DFT results

Within DFT (r2SCAN), orthorhombic GeSi3 [Pmmn, orthorhombic] is found to have a formation energy of 0.01 eV per atom. HfNi4S4 [I-42m] (+1% biaxial strain in the (110) plane, other dimensions held) was studied in BLYP, where its calculated band gap equals 0.00 eV. Within PET-MAD-S 1.6 (machine-learned potential), rhombohedral In2Al3P2Sb3 [R3m, rhombohedral] is found to have a volume of 27.7 Å³ per atom. Within PET-OMat-S (machine-learned potential), Ga3AlPAs3 [Pmm2] (+1.5% uniaxial strain along [100]) is found to have a volume of 23.2 Å³ per atom. triclinic CoMn2NbO6 [P1, triclinic] was studied in DFT-PBEsol, where its elastic Debye temperature equals 440.1 K. Within hybrid DFT (HSE06), MgBeZn2Se4 [Aem2] is found to have a formation energy of -1.00 eV per atom. orthorhombic Rh5Ni3 [Cmmm, orthorhombic] was studied in DFT-PBEsol, where its net magnetic moment equals 0.33 μB per atom. HfZrO4 [I41/a] (+1% biaxial strain in the (001) plane, other dimensions held) was studied in DFT-PBEsol, where its static dielectric constant equals 91.8. When Hf0.5Zr0.5O2 (alloy, Pca21) is measured, the static permittivity is 33.66 (at 100 kHz, 12 nm ALD ferroelectric film between TiN electrodes, annealed at 500 °C, from butterfly-shaped voltage sweep, capacitance-voltage). trigonal CrPtGa [P3m1, trigonal] was studied in hybrid DFT (HSE06) (remark: without LO-TO splitting), where its highest zone-center phonon frequency equals 256 cm⁻¹. rhombohedral Nb6V [R-3, rhombohedral] ((0001) in-plane biaxial strain of -0.75%) was studied in DFT (r2SCAN), where its lattice constant a equals 12.10 Å, its lattice constant c equals 2.859 Å, its density equals 8.356 g/cm³, its mean distance to the nearest neighbour equals 2.764 Å, its shortest distance from Nb to its first shell of neighbours equals 2.764 Å and its longest distance from Nb to its first shell of neighbours equals 3.318 Å. Within DFT (r2SCAN), Zr2VCu3 [P4/mmm] (remark: doubtful: the cells may be in different spin or electronic states, so their differences needn't come from the stated change) is found to have a formation energy of 0.05 eV per atom. rhombohedral Cd2InSbO6 [R3, rhombohedral] (cell parameters taken from Mg2InSbO6) was studied in PBEsol+D3(BJ), where its calculated smallest direct gap equals 1.234 eV. Within DFT-PBEsol, LiCoSi2O6 [R3] (remark: doubtful) is found to have a hole mass (harmonic mean over directions) of 4.701 m_e. Within DFT-PBEsol, rhombohedral TlFeCl6 [R-3, rhombohedral] (120° spin-spiral state) is found to have a largest spin moment on one atom of 3.697 μB and an energy relative to the parallel start of -44.47 meV per Fe atom. orthorhombic potassium aluminate (KAlO2) [Pbca, orthorhombic] ((001) in-plane biaxial strain of -0.8%) was studied in DFT (r2SCAN), where its lowest optical phonon at the zone centre (negative if imaginary) equals 30.60 cm⁻¹, its mean electronic relative permittivity equals 2.595 and its long-wavelength refractive index (mean over directions) equals 1.611. Measurements on unstrained KAlO2 (Pbca) find a refractive index of 1.603 (at 589 nm). monoclinic Pb2ZnO2Cl2 [C2/m, monoclinic] (cell parameters taken from Sn2ZnO2Cl2) was studied in r2SCAN+rVV10, where its mean electron effective mass equals 0.43 electron masses. B1 zinc oxide (-1% [111] uniaxial strain) was studied in DFT-PBEsol, where its volume equals 9.7 Å³ per atom. When unstrained ZnO (P63mc) is measured, the volume is 11.90 Å³/atom (298 K, diffraction). Within PET-OMat-S (machine-learned potential), tetragonal BeHg4Se5 [I-4, tetragonal] ((100) in-plane biaxial strain of -0.8%) is found to have a volume of 27.2 Å³ per atom. Within DFT (r2SCAN), tetragonal GaAl4N2As3 [I-4m2, tetragonal] is found to have a shear modulus (Hill average) of 59.75 GPa, a Young's modulus (Hill average) of 151.4 GPa, an elastic constant C11 of 200.4 GPa, an elastic constant C12 of 56.45 GPa and an elastic constant C13 of 78.90 GPa. Within DFT-PBEsol, orthorhombic sodium antimonate (NaSbO3) [Cmcm, orthorhombic] (+2% uniaxial deformation along [010], cell otherwise fixed) is found to have a mean electron effective mass of 0.50 electron masses. Within DFT (r2SCAN), orthorhombic GaAlAs2 [Pmc21, orthorhombic] is found to have a formation energy of -0.53 eV per atom. triclinic Zn4Si3GeO12 [P-1, triclinic] (pressure: 7.5 GPa) was studied in DSH, where its calculated smallest direct gap equals 6.885 eV. orthorhombic NiRhAl2 [Imm2, orthorhombic] was studied in MS-PBEl, where its density of states within about 0.2 eV of the Fermi level equals 0.551 states/eV per atom and its mean Fermi velocity equals 4.341 10⁵ m/s. D022 vanadium trialuminide was studied in r2SCAN-L, where its reflectance at 589 nm equals 55.83 %, its refractive index at 589 nm equals 5.336, its extinction coefficient at 589 nm equals 2.859, its refractive index at 193 nm equals 0.938 and its extinction coefficient at 193 nm equals 3.129.